Relaxed structures from a DFT study of Au on Mo's site in MoTe2 (P63/mmc)

They can include metastable forms and reference structures, such as a clean host or a free molecule. Learned potentials proposed many of the starting structures, and made any amorphous part.

A periodic cell (AuMo37Te76, charge +3), relaxed in r2SCAN+rVV10:
114
Lattice="-12.3977 -9.2029 0 -14.1688 6.1353 0 -7.0844 0 -14.1809" pbc="T T T"
Te -28.247 -2.072 -12.47
Te -10.669 -2.065 -12.517
Te -21.231 -1.979 -12.505
Te -17.701 -1.989 -12.499
Te -12.422 0.992 -12.502
Te -17.636 4.063 -12.508
Te -17.557 -8.266 -12.356
Te -26.539 -5.122 -12.401
Te -23.021 -5.096 -12.447
Te -15.926 -5.114 -12.432
Te -24.761 -2.032 -12.43
Te -14.159 -2.041 -12.399
Te -26.546 1.032 -12.431
Te -23.019 1.033 -12.422
Te -19.467 1.035 -12.391
Te -15.928 1.022 -12.425
Te -21.245 4.099 -12.444
Te -19.485 -4.99 -12.326
Te -8.927 0.99 -12.284
Au -19.369 -7.158 -10.63
Mo -15.743 -7.164 -10.629
Mo -28.352 -4.092 -10.63
Mo -24.756 -4.07 -10.63
Mo -14.151 -4.105 -10.63
Mo -21.368 -3.908 -10.629
Mo -17.612 -3.925 -10.629
Mo -8.957 -1.208 -10.629
Mo -19.461 -1.067 -10.628
Mo -26.53 -1.021 -10.629
Mo -22.969 -1.027 -10.629
Mo -15.977 -1.027 -10.628
Mo -12.34 -1.001 -10.629
Mo -14.13 1.993 -10.63
Mo -24.79 2.096 -10.629
Mo -21.265 2.076 -10.628
Mo -17.67 2.097 -10.629
Mo -10.823 2.08 -10.626
Mo -19.37 4.924 -10.632
Te -8.927 0.991 -8.975
Te -17.561 -8.265 -8.905
Te -19.486 -4.991 -8.93
Te -14.157 -2.041 -8.858
Te -19.466 1.034 -8.865
Te -14.142 4.08 -8.859
Te -23.023 -5.096 -8.811
Te -15.925 -5.114 -8.826
Te -12.376 -5.104 -8.828
Te -28.247 -2.073 -8.789
Te -24.759 -2.034 -8.829
Te -21.231 -1.98 -8.751
Te -17.699 -1.99 -8.757
Te -23.018 1.032 -8.835
Te -15.927 1.023 -8.833
Te -12.428 0.994 -8.756
Te -21.242 4.102 -8.815
Te -17.637 4.065 -8.753
Te -10.669 -2.066 -8.74
Te -19.481 -7.159 -5.342
Te -15.94 -7.159 -5.336
Te -12.395 -7.158 -5.332
Te -24.799 -4.089 -5.331
Te -21.252 -4.089 -5.338
Te -17.712 -4.091 -5.34
Te -14.169 -4.088 -5.334
Te -10.627 -4.095 -5.329
Te -23.029 -1.021 -5.328
Te -19.484 -1.017 -5.329
Te -15.937 -1.02 -5.334
Te -12.401 -1.025 -5.33
Te -8.859 -1.017 -5.34
Te -5.312 -1.022 -5.334
Te -21.26 2.042 -5.336
Te -17.713 2.044 -5.334
Te -10.624 2.044 -5.342
Te -14.172 2.051 -5.335
Te -15.936 5.111 -5.329
Mo -14.167 -8.177 -3.54
Mo -23.024 -5.113 -3.542
Mo -19.48 -5.116 -3.544
Mo -15.94 -5.111 -3.542
Mo -12.401 -5.115 -3.537
Mo -8.856 -5.112 -3.531
Mo -24.797 -2.043 -3.533
Mo -21.256 -2.045 -3.538
Mo -17.709 -2.045 -3.542
Mo -14.172 -2.045 -3.536
Mo -10.625 -2.044 -3.539
Mo -7.089 -2.046 -3.545
Mo -19.486 1.03 -3.537
Mo -15.94 1.025 -3.538
Mo -12.399 1.029 -3.544
Mo -8.855 1.026 -3.542
Mo -5.315 1.025 -3.54
Mo -17.709 4.09 -3.537
Mo -14.169 4.09 -3.533
Te -21.249 -4.095 -1.751
Te -5.318 -1.025 -1.751
Te -15.938 -7.157 -1.745
Te -12.4 -7.157 -1.737
Te -24.792 -4.091 -1.74
Te -17.711 -4.092 -1.746
Te -14.17 -4.092 -1.74
Te -10.633 -4.089 -1.739
Te -7.086 -4.085 -1.739
Te -23.025 -1.027 -1.736
Te -19.48 -1.021 -1.747
Te -15.943 -1.022 -1.743
Te -12.397 -1.017 -1.749
Te -8.853 -1.02 -1.748
Te -17.711 2.044 -1.743
Te -14.168 2.044 -1.739
Te -10.628 2.044 -1.748
Te -7.085 2.046 -1.745
Te -15.942 5.12 -1.739

A periodic cell (AuMo37Te76, charge +3), relaxed in r2SCAN+rVV10 with forces of up to 0.13 eV/Å left:
114
Lattice="-12.3977 -9.2029 0 -14.1688 6.1353 0 -7.0844 0 -14.1809" pbc="T T T"
Te -23.066 -5.129 -12.468
Te -28.285 -2.106 -12.466
Te -10.675 -2.092 -12.513
Te -21.271 -2.011 -12.491
Te -17.707 -2.04 -12.481
Te -12.423 0.965 -12.497
Te -21.263 4.027 -12.488
Te -17.661 4.007 -12.503
Te -17.589 -8.368 -12.389
Te -26.573 -5.17 -12.41
Te -15.965 -5.169 -12.429
Te -19.548 -4.982 -12.397
Te -24.805 -2.077 -12.441
Te -14.163 -2.087 -12.403
Te -26.578 0.996 -12.441
Te -23.058 1.001 -12.417
Te -19.492 0.988 -12.402
Te -15.938 0.972 -12.442
Te -8.848 0.983 -12.197
Mo -15.83 -7.245 -10.634
Au -19.15 -7.007 -10.636
Mo -14.179 -4.156 -10.635
Mo -28.371 -4.134 -10.635
Mo -24.793 -4.12 -10.636
Mo -21.421 -3.971 -10.638
Mo -17.698 -4.013 -10.635
Mo -8.914 -1.283 -10.636
Mo -26.56 -1.054 -10.635
Mo -23.023 -1.067 -10.637
Mo -19.485 -1.102 -10.637
Mo -15.967 -1.061 -10.636
Mo -12.341 -1.029 -10.635
Mo -14.153 1.95 -10.636
Mo -17.682 2.029 -10.637
Mo -24.834 2.068 -10.636
Mo -21.282 2.056 -10.636
Mo -10.819 2.071 -10.632
Mo -19.441 4.829 -10.637
Te -8.851 0.985 -9.073
Te -17.594 -8.369 -8.882
Te -19.552 -4.981 -8.877
Te -14.164 -2.086 -8.868
Te -23.056 1 -8.855
Te -19.489 0.987 -8.871
Te -14.174 4.032 -8.862
Te -15.965 -5.168 -8.84
Te -23.065 -5.127 -8.802
Te -12.408 -5.141 -8.829
Te -28.283 -2.106 -8.803
Te -24.802 -2.076 -8.831
Te -10.674 -2.093 -8.757
Te -21.272 -2.011 -8.784
Te -17.707 -2.041 -8.792
Te -15.938 0.973 -8.831
Te -12.426 0.963 -8.772
Te -21.262 4.025 -8.785
Te -17.662 4.007 -8.77
Te -19.479 -7.159 -5.348
Te -15.939 -7.16 -5.341
Te -12.394 -7.159 -5.34
Te -24.802 -4.089 -5.333
Te -21.255 -4.087 -5.341
Te -17.71 -4.089 -5.346
Te -14.171 -4.089 -5.339
Te -10.626 -4.097 -5.336
Te -23.03 -1.021 -5.335
Te -19.484 -1.018 -5.338
Te -15.939 -1.021 -5.342
Te -12.401 -1.025 -5.337
Te -8.855 -1.01 -5.345
Te -5.31 -1.025 -5.334
Te -21.259 2.039 -5.341
Te -17.712 2.045 -5.336
Te -10.616 2.042 -5.347
Te -14.172 2.053 -5.338
Te -15.937 5.112 -5.334
Mo -19.48 -5.115 -3.551
Mo -12.396 1.028 -3.55
Mo -14.164 -8.175 -3.546
Mo -23.024 -5.116 -3.548
Mo -15.943 -5.113 -3.546
Mo -12.399 -5.117 -3.542
Mo -8.856 -5.114 -3.538
Mo -24.799 -2.042 -3.537
Mo -21.255 -2.045 -3.545
Mo -17.709 -2.045 -3.547
Mo -14.174 -2.042 -3.543
Mo -10.623 -2.043 -3.55
Mo -7.092 -2.049 -3.549
Mo -19.486 1.029 -3.542
Mo -15.939 1.021 -3.544
Mo -8.85 1.028 -3.543
Mo -5.314 1.026 -3.544
Mo -17.706 4.092 -3.537
Mo -14.172 4.091 -3.535
Te -21.25 -4.095 -1.756
Te -17.714 -4.091 -1.752
Te -14.172 -4.089 -1.75
Te -19.48 -1.022 -1.753
Te -12.395 -1.019 -1.756
Te -8.854 -1.021 -1.752
Te -5.32 -1.025 -1.756
Te -10.627 2.042 -1.751
Te -15.934 -7.158 -1.75
Te -12.399 -7.155 -1.74
Te -24.791 -4.093 -1.748
Te -10.63 -4.087 -1.748
Te -7.088 -4.087 -1.743
Te -23.024 -1.027 -1.741
Te -15.944 -1.022 -1.745
Te -17.71 2.041 -1.748
Te -14.166 2.04 -1.746
Te -7.082 2.05 -1.748
Te -15.941 5.129 -1.742

A periodic cell (AuMo37Te76, charge -2, atomic moments summing to 0.9 μB), relaxed in r2SCAN+rVV10:
114
Lattice="-12.3977 -9.2029 0 -14.1688 6.1353 0 -7.0844 0 -14.1809" pbc="T T T"
Te -19.467 -4.905 -12.588
Te -23.01 -5.125 -12.451
Te -28.234 -2.107 -12.502
Te -21.239 -1.949 -12.499
Te -17.698 -1.95 -12.529
Te -12.45 0.971 -12.497
Te -17.661 4.086 -12.455
Te -26.533 -5.139 -12.419
Te -15.969 -5.144 -12.387
Te -14.184 -2.062 -12.424
Te -10.66 -2.07 -12.444
Te -24.744 -2.037 -12.439
Te -26.57 0.995 -12.438
Te -15.939 1.033 -12.449
Te -23.018 1.061 -12.434
Te -19.478 1.072 -12.426
Te -21.243 4.13 -12.369
Te -17.601 -8.16 -12.303
Te -8.926 1.056 -12.297
Mo -24.755 -4.085 -10.655
Mo -21.275 -3.963 -10.73
Mo -17.714 -3.888 -10.695
Mo -19.443 -0.999 -10.666
Mo -15.673 -7.237 -10.613
Mo -28.303 -4.1 -10.628
Mo -14.157 -4.11 -10.646
Mo -26.537 -1.065 -10.642
Mo -8.968 -1.123 -10.583
Mo -22.984 -0.977 -10.645
Mo -15.968 -0.998 -10.65
Mo -12.407 -1.023 -10.632
Mo -24.819 2.03 -10.632
Mo -14.155 1.989 -10.642
Mo -10.838 2.027 -10.624
Mo -21.256 2.062 -10.622
Mo -17.676 2.066 -10.639
Mo -19.348 5.008 -10.581
Au -19.455 -7.926 -10.436
Te -19.441 -5.211 -9.123
Te -22.957 -5.091 -8.89
Te -15.994 -5.109 -8.911
Te -14.2 -2.067 -8.861
Te -24.734 -2.047 -8.856
Te -21.21 -2.023 -8.854
Te -19.467 1.033 -8.857
Te -14.108 4.063 -8.864
Te -12.413 -5.149 -8.842
Te -28.203 -2.11 -8.754
Te -10.706 -2.112 -8.791
Te -17.715 -1.994 -8.811
Te -9.085 0.946 -8.77
Te -23.022 1.033 -8.833
Te -15.937 1.014 -8.84
Te -12.472 0.973 -8.766
Te -17.616 4.037 -8.78
Te -21.245 4.084 -8.823
Te -17.439 -8.275 -8.747
Te -19.478 -7.161 -5.359
Te -21.249 -4.092 -5.356
Te -17.711 -4.091 -5.36
Te -15.929 -7.154 -5.339
Te -12.393 -7.152 -5.332
Te -24.796 -4.089 -5.343
Te -14.167 -4.088 -5.343
Te -10.631 -4.095 -5.334
Te -23.025 -1.028 -5.343
Te -19.484 -1.021 -5.346
Te -15.935 -1.022 -5.339
Te -12.399 -1.028 -5.335
Te -8.857 -1.031 -5.343
Te -5.307 -1.032 -5.342
Te -21.255 2.039 -5.346
Te -17.709 2.042 -5.338
Te -10.63 2.048 -5.345
Te -14.171 2.05 -5.337
Te -15.932 5.109 -5.336
Mo -19.478 -5.114 -3.558
Mo -17.712 -2.048 -3.552
Mo -8.851 1.022 -3.556
Mo -5.311 1.019 -3.553
Mo -14.163 -8.183 -3.542
Mo -23.021 -5.109 -3.548
Mo -15.941 -5.105 -3.549
Mo -12.402 -5.106 -3.531
Mo -8.853 -5.118 -3.546
Mo -7.082 -2.052 -3.547
Mo -24.792 -2.048 -3.541
Mo -21.251 -2.049 -3.548
Mo -14.17 -2.05 -3.539
Mo -10.625 -2.048 -3.539
Mo -19.484 1.022 -3.544
Mo -15.939 1.024 -3.54
Mo -12.399 1.025 -3.546
Mo -17.705 4.088 -3.541
Mo -14.164 4.092 -3.536
Te -15.94 -7.157 -1.752
Te -21.244 -4.097 -1.755
Te -17.714 -4.091 -1.751
Te -19.479 -1.026 -1.752
Te -8.848 -1.02 -1.752
Te -5.313 -1.025 -1.752
Te -10.621 2.043 -1.755
Te -7.081 2.045 -1.759
Te -12.395 -7.158 -1.74
Te -24.788 -4.091 -1.739
Te -14.174 -4.09 -1.732
Te -10.62 -4.093 -1.735
Te -7.086 -4.094 -1.743
Te -23.021 -1.029 -1.743
Te -15.945 -1.024 -1.748
Te -12.398 -1.02 -1.745
Te -17.713 2.042 -1.745
Te -14.166 2.045 -1.74
Te -15.937 5.115 -1.738

A periodic cell (AuMo37Te76, charge -2, atomic moments summing to 0.9 μB), relaxed in r2SCAN+rVV10:
114
Lattice="-12.3977 -9.2029 0 -14.1688 6.1353 0 -7.0844 0 -14.1809" pbc="T T T"
Te -28.222 -2.134 -12.508
Te -10.691 -2.11 -12.461
Te -21.241 -1.975 -12.474
Te -17.715 -1.973 -12.503
Te -12.456 0.948 -12.508
Te -17.635 4.04 -12.471
Te -17.548 -8.237 -12.396
Te -26.513 -5.163 -12.414
Te -16.012 -5.157 -12.362
Te -22.972 -5.132 -12.399
Te -19.48 -5.015 -12.428
Te -24.746 -2.058 -12.426
Te -14.198 -2.089 -12.417
Te -26.59 0.973 -12.436
Te -23.035 1.038 -12.435
Te -19.477 1.047 -12.42
Te -15.928 1.004 -12.438
Te -8.997 0.975 -12.397
Te -21.252 4.089 -12.408
Au -19.466 -8.03 -10.609
Mo -15.686 -7.284 -10.631
Mo -28.295 -4.127 -10.633
Mo -24.759 -4.1 -10.636
Mo -14.169 -4.133 -10.635
Mo -21.254 -3.936 -10.648
Mo -17.748 -3.886 -10.642
Mo -8.978 -1.166 -10.629
Mo -26.545 -1.076 -10.635
Mo -22.994 -0.986 -10.636
Mo -19.46 -1.006 -10.64
Mo -15.968 -1.024 -10.637
Mo -12.416 -1.044 -10.634
Mo -24.841 2.011 -10.633
Mo -21.268 2.048 -10.634
Mo -17.665 2.046 -10.636
Mo -14.141 1.966 -10.635
Mo -10.841 1.983 -10.632
Mo -19.346 4.963 -10.628
Te -16.016 -5.154 -8.911
Te -22.964 -5.126 -8.878
Te -19.479 -5.049 -8.9
Te -14.199 -2.089 -8.853
Te -19.476 1.04 -8.854
Te -14.112 4.039 -8.855
Te -21.253 4.082 -8.854
Te -17.526 -8.255 -8.845
Te -12.422 -5.164 -8.833
Te -28.216 -2.135 -8.759
Te -24.744 -2.059 -8.845
Te -10.695 -2.112 -8.802
Te -21.237 -1.986 -8.809
Te -17.718 -1.98 -8.776
Te -12.458 0.949 -8.758
Te -23.034 1.035 -8.833
Te -15.93 1.001 -8.834
Te -9.019 0.96 -8.843
Te -17.63 4.033 -8.794
Te -19.478 -7.157 -5.358
Te -21.252 -4.086 -5.36
Te -17.707 -4.088 -5.359
Te -10.628 2.047 -5.35
Te -15.932 -7.155 -5.339
Te -12.396 -7.153 -5.328
Te -24.796 -4.087 -5.341
Te -14.168 -4.089 -5.341
Te -10.633 -4.094 -5.333
Te -23.029 -1.023 -5.337
Te -19.483 -1.018 -5.344
Te -15.934 -1.021 -5.336
Te -12.4 -1.029 -5.335
Te -8.858 -1.028 -5.348
Te -5.31 -1.026 -5.344
Te -21.259 2.041 -5.344
Te -17.712 2.044 -5.338
Te -14.172 2.051 -5.338
Te -15.935 5.112 -5.334
Mo -19.478 -5.107 -3.561
Mo -8.853 1.022 -3.557
Mo -5.313 1.023 -3.551
Mo -14.167 -8.181 -3.537
Mo -23.021 -5.11 -3.549
Mo -15.939 -5.105 -3.545
Mo -12.402 -5.105 -3.53
Mo -8.859 -5.113 -3.541
Mo -24.794 -2.047 -3.536
Mo -21.253 -2.046 -3.548
Mo -17.711 -2.047 -3.549
Mo -14.17 -2.05 -3.537
Mo -10.625 -2.046 -3.54
Mo -7.086 -2.048 -3.549
Mo -19.487 1.025 -3.543
Mo -15.94 1.025 -3.54
Mo -12.399 1.024 -3.548
Mo -17.709 4.09 -3.542
Mo -14.166 4.092 -3.536
Te -21.246 -4.095 -1.757
Te -19.48 -1.024 -1.752
Te -8.85 -1.018 -1.752
Te -5.317 -1.023 -1.752
Te -10.622 2.043 -1.757
Te -7.085 2.05 -1.761
Te -15.944 -7.154 -1.748
Te -12.397 -7.156 -1.735
Te -24.789 -4.094 -1.741
Te -17.713 -4.09 -1.749
Te -14.171 -4.09 -1.728
Te -10.628 -4.088 -1.731
Te -7.089 -4.09 -1.744
Te -23.021 -1.025 -1.741
Te -15.945 -1.023 -1.745
Te -12.397 -1.018 -1.745
Te -17.715 2.044 -1.745
Te -14.166 2.044 -1.741
Te -15.94 5.113 -1.738

A periodic cell (AuMo37Te76, atomic moments summing to 0.9 μB), relaxed in r2SCAN+rVV10:
114
Lattice="-12.3977 -9.2029 0 -14.1688 6.1353 0 -7.0844 0 -14.1809" pbc="T T T"
Te -28.238 -2.103 -12.508
Te -10.706 -2.077 -12.5
Te -21.242 -1.943 -12.491
Te -17.715 -1.945 -12.525
Te -12.447 0.979 -12.518
Te -17.631 4.066 -12.504
Te -26.53 -5.132 -12.416
Te -23.006 -5.107 -12.418
Te -15.968 -5.133 -12.39
Te -14.189 -2.056 -12.408
Te -24.766 -2.035 -12.427
Te -26.579 1.004 -12.436
Te -15.928 1.025 -12.429
Te -23.043 1.055 -12.428
Te -19.476 1.064 -12.412
Te -21.252 4.109 -12.416
Te -17.598 -8.234 -12.325
Te -19.476 -4.981 -12.334
Te -8.946 0.974 -12.309
Mo -15.703 -7.248 -10.634
Au -19.472 -7.138 -10.634
Mo -28.32 -4.095 -10.636
Mo -24.773 -4.076 -10.637
Mo -14.161 -4.111 -10.634
Mo -21.317 -3.885 -10.637
Mo -17.669 -3.843 -10.636
Mo -9.002 -1.194 -10.633
Mo -26.56 -1.049 -10.635
Mo -22.992 -0.985 -10.635
Mo -19.456 -1.01 -10.636
Mo -15.991 -1.02 -10.634
Mo -12.393 -1.003 -10.634
Mo -14.129 1.992 -10.635
Mo -10.845 2.015 -10.635
Mo -24.842 2.066 -10.634
Mo -21.268 2.065 -10.635
Mo -17.667 2.087 -10.635
Mo -19.341 4.957 -10.634
Te -8.948 0.974 -8.96
Te -17.599 -8.236 -8.944
Te -23.007 -5.106 -8.856
Te -15.969 -5.133 -8.881
Te -19.479 -4.982 -8.937
Te -14.188 -2.056 -8.859
Te -19.475 1.063 -8.86
Te -21.25 4.107 -8.852
Te -14.132 4.071 -8.855
Te -12.409 -5.132 -8.833
Te -28.236 -2.106 -8.761
Te -10.706 -2.079 -8.767
Te -24.766 -2.036 -8.844
Te -21.242 -1.944 -8.781
Te -15.928 1.025 -8.84
Te -12.446 0.978 -8.751
Te -23.041 1.055 -8.842
Te -17.629 4.064 -8.768
Te -17.718 -1.949 -8.746
Te -19.48 -7.159 -5.351
Te -15.939 -7.158 -5.343
Te -12.394 -7.157 -5.338
Te -24.797 -4.089 -5.341
Te -21.252 -4.088 -5.346
Te -17.708 -4.09 -5.346
Te -14.169 -4.088 -5.343
Te -10.628 -4.094 -5.336
Te -23.027 -1.022 -5.337
Te -19.483 -1.016 -5.339
Te -15.935 -1.02 -5.338
Te -12.402 -1.026 -5.335
Te -8.857 -1.021 -5.348
Te -5.311 -1.022 -5.345
Te -21.257 2.041 -5.347
Te -17.711 2.044 -5.34
Te -10.623 2.046 -5.349
Te -14.172 2.051 -5.34
Te -15.935 5.109 -5.335
Mo -19.479 -5.114 -3.551
Mo -7.088 -2.049 -3.553
Mo -8.853 1.025 -3.55
Mo -14.167 -8.178 -3.544
Mo -23.024 -5.112 -3.548
Mo -15.939 -5.111 -3.545
Mo -12.401 -5.113 -3.541
Mo -8.856 -5.113 -3.539
Mo -24.797 -2.046 -3.54
Mo -21.254 -2.044 -3.544
Mo -17.71 -2.045 -3.547
Mo -14.172 -2.048 -3.538
Mo -10.626 -2.045 -3.544
Mo -19.486 1.028 -3.543
Mo -15.939 1.025 -3.541
Mo -12.399 1.027 -3.549
Mo -5.315 1.025 -3.547
Mo -17.71 4.09 -3.543
Mo -14.166 4.092 -3.536
Te -21.248 -4.094 -1.756
Te -19.479 -1.02 -1.751
Te -12.397 -1.016 -1.752
Te -8.851 -1.02 -1.753
Te -5.32 -1.024 -1.757
Te -10.625 2.044 -1.752
Te -7.085 2.047 -1.751
Te -15.939 -7.157 -1.748
Te -12.398 -7.158 -1.741
Te -24.79 -4.091 -1.741
Te -17.711 -4.091 -1.748
Te -14.169 -4.093 -1.741
Te -10.629 -4.091 -1.743
Te -7.086 -4.088 -1.742
Te -23.025 -1.025 -1.741
Te -15.943 -1.021 -1.745
Te -17.712 2.045 -1.747
Te -14.166 2.044 -1.741
Te -15.94 5.118 -1.743

A periodic cell (AuMo17Te36, charge +2, atomic moments summing to 0.9 μB), relaxed in r2SCAN+rVV10:
54
Lattice="10.6266 0 0 5.3133 9.2029 0 0 0 14.1809" pbc="T T T"
Te 5.282 0.971 1.603
Te 8.881 7.196 1.552
Te 12.317 7.187 1.619
Te 7.058 4.084 1.726
Te 5.283 7.16 1.72
Te 1.846 0.901 1.81
Te 3.497 4.084 1.778
Te 10.536 4.252 1.798
Te 8.781 0.998 1.871
Mo 3.688 1.966 3.525
Mo 6.855 2.026 3.527
Au 10.727 2.133 3.526
Mo 5.33 5.14 3.526
Mo 12.378 5.298 3.526
Mo 8.681 5.365 3.525
Mo 7.194 7.928 3.525
Mo 14.046 8.019 3.526
Mo 10.571 8.178 3.526
Te 1.848 0.9 5.242
Te 8.78 0.997 5.182
Te 3.497 4.082 5.274
Te 7.064 4.084 5.324
Te 10.537 4.249 5.251
Te 5.285 7.159 5.332
Te 5.278 0.969 5.449
Te 12.32 7.189 5.435
Te 8.881 7.194 5.499
Te 3.536 2.049 8.824
Te 7.086 2.048 8.826
Te 10.625 2.048 8.816
Te 5.308 5.111 8.82
Te 8.849 5.11 8.831
Te 12.396 5.111 8.822
Te 7.075 8.182 8.83
Te 10.625 8.186 8.845
Te 14.169 8.184 8.824
Mo 1.768 1.032 10.619
Mo 5.315 1.039 10.619
Mo 8.865 1.032 10.618
Mo 3.544 4.097 10.618
Mo 7.079 4.095 10.62
Mo 10.629 4.09 10.617
Mo 5.311 7.157 10.617
Mo 8.85 7.161 10.619
Mo 12.407 7.158 10.618
Te 7.087 2.047 12.414
Te 10.626 2.047 12.42
Te 3.536 2.05 12.413
Te 5.307 5.113 12.415
Te 8.85 5.108 12.408
Te 12.395 5.11 12.414
Te 7.075 8.182 12.407
Te 10.628 8.182 12.395
Te 14.169 8.184 12.411

A periodic cell (AuMo37Te76, charge +2, atomic moments summing to 0.9 μB), relaxed in r2SCAN+rVV10 with forces of up to 0.13 eV/Å left:
114
Lattice="-12.3977 -9.2029 0 -14.1688 6.1353 0 -7.0844 0 -14.1809" pbc="T T T"
Te -28.299 -2.123 -12.483
Te -10.725 -2.112 -12.497
Te -21.28 -2.016 -12.512
Te -17.744 -2.024 -12.5
Te -12.489 0.944 -12.511
Te -17.696 4.026 -12.498
Te -17.634 -8.283 -12.355
Te -26.593 -5.164 -12.414
Te -15.971 -5.154 -12.441
Te -23.067 -5.149 -12.434
Te -24.811 -2.078 -12.434
Te -14.211 -2.09 -12.406
Te -26.602 0.971 -12.441
Te -23.074 0.995 -12.427
Te -19.515 0.988 -12.407
Te -15.975 0.987 -12.44
Te -21.296 4.049 -12.446
Te -19.53 -5.026 -12.342
Te -8.991 0.942 -12.312
Au -19.454 -7.178 -10.637
Mo -15.791 -7.206 -10.636
Mo -14.202 -4.16 -10.636
Mo -28.393 -4.132 -10.636
Mo -24.816 -4.116 -10.637
Mo -17.652 -3.969 -10.637
Mo -21.383 -3.94 -10.638
Mo -8.989 -1.228 -10.636
Mo -26.585 -1.075 -10.636
Mo -23.02 -1.065 -10.638
Mo -19.516 -1.105 -10.637
Mo -16.015 -1.047 -10.636
Mo -12.408 -1.035 -10.635
Mo -24.862 2.028 -10.636
Mo -21.304 2.022 -10.637
Mo -17.716 2.036 -10.636
Mo -14.183 1.96 -10.636
Mo -10.872 2 -10.636
Mo -19.435 4.914 -10.638
Te -8.99 0.942 -8.962
Te -17.636 -8.283 -8.92
Te -19.53 -5.024 -8.932
Te -14.211 -2.09 -8.866
Te -19.515 0.987 -8.867
Te -14.195 4.039 -8.859
Te -15.97 -5.155 -8.83
Te -12.432 -5.165 -8.831
Te -23.067 -5.149 -8.839
Te -28.299 -2.123 -8.788
Te -24.809 -2.078 -8.84
Te -10.723 -2.112 -8.774
Te -21.281 -2.017 -8.763
Te -17.744 -2.026 -8.774
Te -12.488 0.945 -8.759
Te -23.072 0.993 -8.848
Te -15.975 0.986 -8.832
Te -21.294 4.048 -8.829
Te -17.698 4.027 -8.775
Te -19.477 -7.156 -5.35
Te -15.937 -7.158 -5.341
Te -12.394 -7.159 -5.338
Te -24.799 -4.088 -5.336
Te -21.252 -4.088 -5.342
Te -17.709 -4.09 -5.346
Te -14.168 -4.089 -5.341
Te -10.625 -4.095 -5.339
Te -23.028 -1.021 -5.334
Te -19.482 -1.016 -5.337
Te -15.937 -1.02 -5.341
Te -12.401 -1.026 -5.339
Te -8.856 -1.016 -5.348
Te -5.309 -1.02 -5.342
Te -21.255 2.042 -5.343
Te -17.712 2.046 -5.338
Te -10.622 2.046 -5.35
Te -14.172 2.055 -5.338
Te -15.936 5.112 -5.333
Mo -19.478 -5.115 -3.55
Mo -7.087 -2.045 -3.553
Mo -12.397 1.027 -3.552
Mo -8.852 1.027 -3.551
Mo -14.165 -8.177 -3.543
Mo -23.024 -5.114 -3.547
Mo -15.94 -5.111 -3.546
Mo -12.397 -5.114 -3.544
Mo -8.855 -5.111 -3.539
Mo -24.797 -2.044 -3.538
Mo -21.253 -2.043 -3.544
Mo -17.709 -2.046 -3.548
Mo -14.17 -2.046 -3.543
Mo -10.624 -2.045 -3.549
Mo -19.484 1.028 -3.542
Mo -15.939 1.025 -3.544
Mo -5.314 1.026 -3.546
Mo -17.709 4.092 -3.542
Mo -14.168 4.093 -3.535
Te -21.249 -4.094 -1.756
Te -17.71 -4.091 -1.751
Te -19.479 -1.021 -1.751
Te -12.394 -1.017 -1.757
Te -8.852 -1.019 -1.756
Te -5.319 -1.023 -1.756
Te -10.626 2.042 -1.755
Te -7.084 2.047 -1.752
Te -15.938 -7.156 -1.748
Te -12.397 -7.155 -1.741
Te -24.79 -4.09 -1.742
Te -14.167 -4.092 -1.748
Te -10.628 -4.088 -1.746
Te -7.084 -4.084 -1.746
Te -23.023 -1.024 -1.743
Te -15.942 -1.021 -1.75
Te -17.709 2.045 -1.748
Te -14.165 2.043 -1.746
Te -15.941 5.121 -1.743
